Q: What does PET-OMat-S (machine-learned potential) give for the (100) surface of Fe2NiGa in I4/mmm (3.5 Å film)?
A: The surface energy per unit area is 1.9 J m-2.

Task: estimate the vdW-DF2 result for Rh substituting for Si in cubic CaSiO3 perovskite in Pm-3m (1 in 8).
Answer: substitutional energy 6.3 eV

Q: What does PBEsol give for Ba$_4$SrCaO$_6$ in C2/m (remark: doubtful)?
A: The hole effective mass m$_h$* harmonically averaged over directions is 0.912 m_0.

Task: estimate the N12 result for a neutral tungsten-on-nickel antisite defect in WMoRuNi in Pmmm (supercell size: 32 atoms, reference: pure elements) (remark: doubtful: it includes the strain energy of another functional's geometry).
Answer: formation energy 1.5 eV

Q: What does HSE06 give for the Fe$_2$Pt$_2$Pd$_5$(010) surface in C2/m (thickness t = 5.7 Å) (remark: doubtful: the cells may be in different spin or electronic states, so their differences needn't come from the stated change)?
A: The work function is 4.8 eV.

Task: estimate the GAM result for AgAlSeS in I2$_1$2$_1$2$_1$.
Answer: mean high-frequency relative permittivity 5.572 and isotropically averaged refractive index n(λ → ∞) 2.360

Task: estimate the r²SCAN result for Bi substituting for S (4-fold site) in Li5PS4Cl2 in Amm2 (6.25% Bi).
Answer: highest spin moment of any atom 0.533 μB

Q: What does r2SCAN+SOC give for the Pt$_5$In(010) surface in C2/m (thickness t = 8.5 Å) (remark: doubtful: it includes the strain energy of another functional's geometry)?
A: The surface energy per unit area is 2.0 J m-2.

Q: What does HSE06+D3(BJ) give for HfPtS$_2$Se$_2$ in P3m1?
A: The calculated widest band gap in the vicinity of the Fermi level is 0.958 eV and the calculated energy gap between occupied and unoccupied states is 0.958 eV.

Task: estimate the LDA result for the ordered PbS$_{0.5}$Se$_{0.5}$(101) surface in I4$_1$/amd (thickness t = 10.7 Å).
Answer: calculated minimum direct band gap 0.984 eV
Experimentally, bulk PbS0.5Se0.5 (alloy, Fm-3m) has a band gap of 0.33 eV (300 K).

Q: What does r²SCAN give for neutral helium at an interstitial site in Ba$_2$Cu$_2$CoO$_2$S$_2$ in I4/mmm (cell size N$_{atoms}$ = 36) (remark: doubtful)?
A: The density of states within about 0.4 eV of the Fermi energy is 0.109 states/eV per atom, the near-E$_F$ spin polarization is -33.35 % and the net spin magnetic moment per cell is 10.84 μB.

Task: estimate the HSE06 result for a neutral barium vacancy (14-fold site) in Ba$_5$Pt$_2$In in Fmmm (supercell size: 32 atoms, reference: pure elements) (remark: doubtful: it includes the strain energy of another functional's geometry).
Answer: formation energy 0.2 eV

Q: What does r2SCAN+D3(BJ) give for silicon substituting for gallium (5-fold site) in Sr$_2$MgGa$_3$Al$_4$ in C222 (substituted fraction x = 1/9)?
A: The substitutional energy is 0.4 eV.

Q: What does r²SCAN give for the HfTi$_2$Sb(110) surface in Cmcm (thickness t = 7.6 Å)?
A: The density of states within about 0.2 eV of the Fermi energy is 1.224 states/eV per atom.

Q: What does PBEsol give for the Sc$_2$Mn$_2$Ga$_2$C(010) surface in C2/m (thickness t = 4.9 Å)?
A: The work function is 3.7 eV.

Q: What does PBEsol give for a neutral lanthanum interstitial in LaAg$_6$Al$_6$ in C2/m (supercell size: 26 atoms, reference: pure elements)?
A: The formation energy is 3.9 eV.

Task: estimate the PBEsol result for HgZn$_2$S$_3$ in R3m.
Answer: m$_e$* 0.10 m_0

Q: What does SevenNet-l3i5 (machine-learned potential) give for Hf2ZrPd4Si4 in Immm?
A: The lowest zone-center optical phonon frequency (negative if imaginary) is 62.13 cm-1.

Task: estimate the r²SCAN result for the YNi$_2$Ge(10$\bar{1}$0) surface in P6$_3$/mmc (thickness t = 3.5 Å).
Answer: density of states within about 0.2 eV of the Fermi energy 0.913 states/eV per atom

Task: estimate the PBEsol result for Ni$_6$AuAg$_3$Sn$_2$ in P3m1.
Answer: bulk modulus 135 GPa

Q: What does rev-vdW-DF2 give for bismuth substituting for arsenic in Sb$_2$AsS$_2$ in C2/m (substituted fraction x = 1/6) (remark: doubtful: it includes the strain energy of another functional's geometry)?
A: The substitutional energy is 0.3 eV.

Task: estimate the r²SCAN result for a two-dimensional crystal of ordered CoTeCl$_{0.5}$Br$_{0.5}$ in Pmm2 (layer number N = 1) (remark: doubtful: it includes the strain energy of another functional's geometry).
Answer: formation energy -0.4 eV atom⁻¹

Task: estimate the LDA result for a K2MnH6(110) slab in #225 (11.4 Å film).
Answer: total magnetic moment per atom 0.3 Bohr magnetons per atom

Q: What does r2SCAN+SOC give for the (11-20) surface of LaAuZnAs2 in P3m1 (6.5 Å film)?
A: The electron affinity (EA) is 3.5 eV.

Task: estimate the r²SCAN result for platinum substituting for nickel in Ru$_2$NiB$_2$ in P4/mbm (substituted fraction x = 1/8).
Answer: substitutional energy 0.9 eV

Task: estimate the r2SCAN+rVV10 result for a neutral Mg vacancy (next to 10 Ga and 2 Mg) in Mg3Ga13 in Amm2 (32-atom cell) (remark: doubtful).
Answer: density of states within about 0.4 eV of the Fermi energy 0.383 states/eV per atom

Q: What does DD-RSH-CAM give for K2Pb2AsSb in P3m1 (remark: doubtful: the k-mesh, or the interpolation on it, may be too coarse)?
A: The calculated widest band gap in the vicinity of the Fermi level is 0.577 eV and the calculated energy gap between occupied and unoccupied states is 0.577 eV.

Task: estimate the HSE06 result for the (001) surface of Co5Ni2 in C2/m (5.4 Å film).
Answer: work function 4.3 eV

Task: estimate the HISS result for the SrAuSbSe$_3$(010) surface in P2$_1$/m (thickness t = 6.0 Å).
Answer: electron affinity (EA) 3.8 eV

Task: estimate the rSCAN result for ZrTiCSe in P-6m2.
Answer: density of states within about 0.4 eV of the Fermi energy 0.283 states/eV per atom

Task: estimate the PBEsol result for Au substituting for Nb in palmierite-type Ba3Nb2O8 in R-3m (1 in 4) (remark: doubtful: the moment doesn't fit the electron count, so bands are partly filled on this k-mesh).
Answer: net spin magnetic moment per cell 1.625 μB and highest spin moment of any atom 0.454 μB

Task: estimate the HSE12 result for a (11-20) film of Pt2NiAg (about 8 Å thick).
Answer: total magnetic moment per atom 0.5 Bohr magnetons per atom